## SrCaZrTiO$_{6}$ (P$\bar{4}$2c), +2% uniaxial strain along [001]
DFT-LDA results
average Poisson strain: -0.574 %

## GaAlO$_{3}$ (R3c), -1% uniaxial strain along [1-100]
DFT (PBEsol) results
average Poisson strain: 0.280 %

## HfNbO4 (P-4m2), +1.5% uniaxial strain along [100]
PET-OMat-S (machine-learned potential) results
energy difference ΔE with respect to the unstrained lattice: 1.901 meV/atom
uniaxial stress (+ tensile, − compressive): 3.507 GPa

## fcc gold
DFT (PBEsol) results
near-Fermi-level density of states (DOS, window half-width ≈ 0.2 eV): 0.285 states/eV per atom
average Fermi velocity: 13.34 10⁵ m/s
G$_{H}$: 23.66 GPa
aggregate Young's modulus Y (VRH): 67.92 GPa
C$_{11}$: 192.6 GPa
C$_{12}$: 166.1 GPa
experiment: shear modulus = 27 GPa, Young's modulus = 79 GPa, C11 = 186 GPa (fcc), C12 = 157 GPa (fcc)

## MoVS$_{4}$ (P$\bar{6}$m2), +1.5% biaxial strain in the (0001) plane
rev-vdW-DF2 results
near-Fermi-level density of states (DOS, window half-width ≈ 0.2 eV): 0.323 states/eV per atom
spin polarisation in the vicinity of the Fermi level: -44.11 %
maximum spin magnetic moment on a single atom: 0.714 Bohr magnetons

## ZrMnCoAl (F-43m)
SevenNet-0 (machine-learned potential) results
ΔE$_{f}$: -0.40 eV per atom

## InAl$_{2}$P$_{2}$N (P3m1)
DFT (PBEsol) results
volume: 18.5 Å^3/atom

## zinc-blende gallium arsenide (F$\bar{4}$3m)
DFT (PBEsol) results
computed E$_{g}$: 0.42 eV
experiment: band gap = 1.4 eV (cubic, 298 K)

## CdF2 (P42/mnm)
r2SCAN meta-GGA results
volume: 15.3 Å^3/atom
experiment: CdF2 (Fm-3m): volume = 13.03 Å³/atom (diffraction)

## BaSrF$_{4}$ (Pmn2$_{1}$), +1.2% shear strain between [010] and [100]
DFT (PBEsol) results
computed direct gap E$_{g}$,dir: 6.624 eV

## Li$_{3}$LaPAs (P3m1)
PW91 results
remark: doubtful: it includes the strain energy of another functional's geometry
ΔE$_{f}$: -1.05 eV per atom

## cubic strontium molybdate(IV)
PBEsol+U results
near-Fermi-level density of states (DOS, window half-width ≈ 0.2 eV): 0.355 states/eV per atom

## SnGeSe2 (Pmc21), +2% uniaxial strain along [100], other dimensions held
rev-vdW-DF2 results
effective mass of electrons: 0.34 m0

## Hf$_{2}$TiNb$_{2}$N$_{5}$ (I4mm)
PET-OMAD-S (machine-learned potential) results
volume: 10.7 Å^3/atom

## WMoN2 (Imm2), +1% uniaxial strain along [100], other dimensions held
DFT (PBEsol) results
computed E$_{g}$: 0.00 eV

## Ta$_{5}$FeB$_{4}$ (P$\bar{3}$m1)
DFT (PBE) results
ΔE$_{f}$: -0.39 eV per atom

## cubic HfO2 (Fm-3m), at 4 GPa
DFT (PBEsol) results
computed E$_{g}$: 3.82 eV
experiment: HfO2 (phase not stated) at ambient pressure: band gap = 6.0 eV

## SrPSe$_{3}$ (P2$_{1}$/c)
DFT (PBEsol) results
computed direct gap E$_{g}$,dir: 2.072 eV

## RhNi$_{2}$Cu (Cmmm)
MACE-MPA-0 (machine-learned potential) results
lowest q = 0 optical phonon frequency ν$_{opt}$ (minus sign if imaginary): 93.16 cm^-1

## Hf$_{3}$CrN$_{4}$ (C2/m)
MACE-MPA-0 (machine-learned potential) results
ΔE$_{f}$: -1.44 eV per atom

## InBNP (R3m)
PET-OMat-S (machine-learned potential) results
G$_{H}$: 66.29 GPa
aggregate Young's modulus Y (VRH): 168.4 GPa
C$_{11}$: 223.0 GPa
C$_{12}$: 59.89 GPa
C$_{13}$: 61.22 GPa
C$_{33}$: 296.1 GPa

## palladium ditelluride (Pa$\bar{3}$)
DFT (PBE) results
volume: 25.0 Å^3/atom
experiment: PdTe2 (P-3m1): volume = 23.90 Å³/atom (113 K, diffraction)

## SnSi$_{3}$ (P$\bar{4}$m2), on the lattice of GeSi3
AM05 results
remark: doubtful
near-Fermi-level density of states (DOS, window half-width ≈ 0.2 eV): 0.029 states/eV per atom

## germanium-II
SevenNet-l3i5 (machine-learned potential) results
volume: 19.3 Å^3/atom
experiment: Ge (Fd-3m): volume = 22.64 Å³/atom (298 K, diffraction)